{"formula": "C₄H₈N₁₀O₈", "sg": "P-1", "case": "at 3 gigapascals", "measured": "C4H8N10O8 (P-1) at ambient pressure: volume 9.79 Å³/atom (296 K, diffraction)", "xc": "HSE06+D3(BJ)", "remark": "doubtful: the cell isn't fully relaxed", "volume [Å³/atom]": 8.6}